Computed values

compound  symmetry  experiment  method  remark  result
Lu5Si3  P63/mcm  a = 8.21, c = 6.14 Å (Mn5Si3 type)  RPBE  -  lattice parameter along the a axis 8.282 angstrom; unit cell dimension c 6.221 angstrom
LiCu3TiS4  P-43m  a = 5.506 Å (single crystal, 293 K, single-crystal X-ray diffraction)  PBE  -  lattice parameter along the a axis 5.515 angstrom
RbSb  P212121  a = 7.197, b = 7.315, c = 12.815 Å (diffraction, on the paper's own axes)  revPBE+D3  -  lattice parameter along the a axis 7.203 angstrom; b-axis length 7.232 angstrom; unit cell dimension c 12.792 angstrom
C15 ScCo2  -  a = 6.921 Å (C15 Cu2Mg type)  vdW-DF-cx  -  lattice parameter along the a axis 6.792 angstrom
Heusler Pd2ZrIn  -  a = 6.553 Å (polycrystal, powder X-ray diffraction)  LAK  -  lattice parameter along the a axis 6.707 angstrom
SmPd2Al3  P6/mmm  a = 5.397, c = 4.199 Å (single crystal, 20 K, single-crystal neutron diffraction)  SCAN  -  lattice parameter along the a axis 5.414 angstrom; unit cell dimension c 4.144 angstrom
cubic AlAs  -  a = 5.66 Å (cubic, single crystal, 300 K)  AM05  -  lattice parameter along the a axis 5.682 angstrom
α-SnSe  -  a = 11.502, b = 4.153, c = 4.443 Å (alpha-SnSe, GeS type, orthorhombic Pnma, Pnma setting, powder x-ray diffraction, on the paper's own axes)  revPBE  -  lattice parameter along the a axis 12.079 angstrom; b-axis length 4.219 angstrom; unit cell dimension c 4.720 angstrom
Sm4GaSbS9  Aea2  a = 13.64, b = 13.983, c = 14.166 Å (293 K, diffraction, on the paper's own axes)  vdW-DF2  -  lattice parameter along the a axis 14.083 angstrom; b-axis length 14.519 angstrom; unit cell dimension c 14.720 angstrom
AlB2-type NbB2  P6/mmm  a = 3.089, c = 3.303 Å (AlB2 type (C32), ideal composition, X-ray diffraction)  vdW-DF-cx  -  lattice parameter along the a axis 3.105 angstrom; unit cell dimension c 3.306 angstrom
Cs4Ge(P2Se6)2  Pca21  a = 14.327, b = 7.62, c = 24.63 Å (293 K, diffraction, on the paper's own axes)  AM05  it relaxed far from the starting structure  lattice parameter along the a axis 15.416 angstrom; b-axis length 7.668 angstrom; unit cell dimension c 25.217 angstrom
MnP-type RhGe  -  a = 5.7, b = 3.25, c = 6.48 Å (diffraction, on the paper's own axes)  r2SCAN+D3  -  lattice parameter along the a axis 5.647 angstrom; b-axis length 3.275 angstrom; unit cell dimension c 6.423 angstrom